Calculated properties

When cubic perovskite PbSnO3 (Pm-3m) is calculated with DFT-PBE, the computed minimum direct band gap is 1.485 eV. Experimentally, PbSnO3 (Fd-3m) has a band gap of 2.8 eV (powder, UV-vis diffuse reflectance). We ran DFT-r2SCAN on cubic perovskite BaGeO3 (Pm-3m) (at 8 GPa) (remark: doubtful) and found that its computed minimum direct band gap is 0.543 eV. We ran HSE06@PBE on orthorhombic SnSi3C4 (Amm2) (uniaxial strain ε = +0.8% along [100]) and found that its computed minimum direct band gap is 2.136 eV. We ran LAK on orthorhombic Sc2InAl3N6 (Amm2) ((001)-plane biaxial strain: +2%) and found that its computed minimum direct band gap is 1.567 eV. When trigonal YGe2SbTe5 (P3m1) (uniaxial strain ε = +1.6% along [0001]) is calculated with DFT (LDA), the computed minimum direct band gap is 0.508 eV. When an atomically thin sheet of CoNbS4 is calculated with DFT-HSE06 (remark: doubtful: the step to a band edge, which was taken from another method's bands, may not hold here), the computed minimum direct band gap is 1.098 eV. When NaLiTaNbO6 (R3) (-1.6% biaxial strain in the (0001) plane) is calculated with HSE06@PBE, the computed minimum direct band gap is 5.218 eV. We ran DFT-r2SCAN on an atomically thin sheet of GaSe and found that its computed minimum direct band gap is 2.553 eV. When tetragonal Li2CaGeO4 (I-42m) is calculated with HSE06@PBE, the computed minimum direct band gap is 6.189 eV. When monoclinic HfO2 (P21/c) is calculated with DFT-r2SCAN, the computed minimum direct band gap is 4.601 eV. In the lab, it shows a smallest direct gap of 5.61 eV (monoclinic, powder, 300 K, diffuse reflectance). When CuAu-ordered GaAlN2 (P-4m2) is calculated with HSE06@PBE, the computed minimum direct band gap is 3.932 eV. We ran DFT (LDA) on trigonal MgSnN2 (P3m1) (lattice fixed to that of MgGeN2) and found that its computed minimum direct band gap is 0.420 eV. Experiment gives unstrained MgSnN2 (alloy, Fm-3m) a band gap of 2.3 eV. When K2S (Fm-3m) is calculated with PBEsol0, the computed minimum direct band gap is 4.062 eV. When trigonal LaScAl2O6 (P-3m1) is calculated with DFT-PBE, the computed minimum direct band gap is 3.885 eV. We ran B3LYP on rutile TiO2 (P42/mnm) (-1.5% biaxial strain in the (001) plane) and found that its computed minimum direct band gap is 3.661 eV. In the lab, unstrained TiO2 (rutile, P42/mnm) shows a smallest direct gap of 3.2 eV. When monoclinic GeSi3 (Cm) ((001)-plane biaxial strain: -2%) is calculated with HSE06@PBE, the computed minimum direct band gap is 1.096 eV. We ran DFT-HSE06 on BaFe2TiO6 (R3) and found that its computed minimum direct band gap is 3.060 eV and its maximum spin magnetic moment on a single atom is 4.108 Bohr magnetons. When cubic CdZnAl4O8 (F-43m) is calculated with DFT-PBEsol, the computed minimum direct band gap is 3.199 eV. We ran PBEsol0 on NaLiTa2O6 (R32) and found that its computed minimum direct band gap is 5.198 eV. When trigonal Cd2Ga2O5 (P-3m1) (at 6 GPa) is calculated with PBE0@PBE, the computed minimum direct band gap is 2.930 eV. We ran PW91 on monoclinic Y3In2Al3N8 (Cm) ((001)-plane biaxial strain: -1.6%) and found that its computed minimum direct band gap is 1.369 eV. When trigonal ScYAlN3 (P3m1) (lattice fixed to that of ScInAlN3) is calculated with DFT (LDA) (remark: doubtful: the gap is so narrow that the bands may be crossed or inverted), the computed minimum direct band gap is 1.177 eV. We ran TASK on orthorhombic In2Ga2AlN5 (C2221) (uniaxial strain ε = +1% along [010]) and found that its computed minimum direct band gap is 1.474 eV. When trigonal Zn3S2Se (P3m1) is calculated with SCAN, the computed minimum direct band gap is 2.035 eV. We ran HSE06@PBE on β-Ge3N4 (P63/m) (starting from the P63 structure) and found that its computed minimum direct band gap is 3.601 eV. We ran HSE06@PBE on cubic diamond (C) and found that its computed minimum direct band gap is 6.950 eV. In experiments on it, the smallest direct gap is 7.5 eV (diamond, approximate). When Ga5P3As2 (R3m) (+2.4% biaxial strain in the (0001) plane, other dimensions held) is calculated with DFT-PBE, the computed minimum direct band gap is 0.539 eV. In the lab, GaP0.6As0.4 (alloy, F-43m) shows a smallest direct gap of 2.16 eV (polycrystal, 1e+17 carriers per cm³, 300 K, electroreflectance). We ran HSE03 on La2PbHfO6 (R-3) and found that its computed minimum direct band gap is 3.578 eV. We ran DFT-HSE06 on orthorhombic SiGe (Pmm2) and found that its computed minimum direct band gap is 1.281 eV. We ran DFT-PBE on tetragonal GeO2 (I41/amd) and found that its computed minimum direct band gap is 2.958 eV. Experiment gives GeO2 (rutile, P42/mnm) a band gap of 4.68 eV (10 K, optical absorption). When rock salt RbBr (at 4 GPa) is calculated with HSE06@PBE, the computed minimum direct band gap is 5.872 eV. Experiment gives RbBr (NaCl structure, Fm-3m) at ambient pressure a band gap of 7.51 eV. We ran optB86b-vdW on cubic Sn3SiC4 (P-43m) and found that its computed minimum direct band gap is 1.692 eV.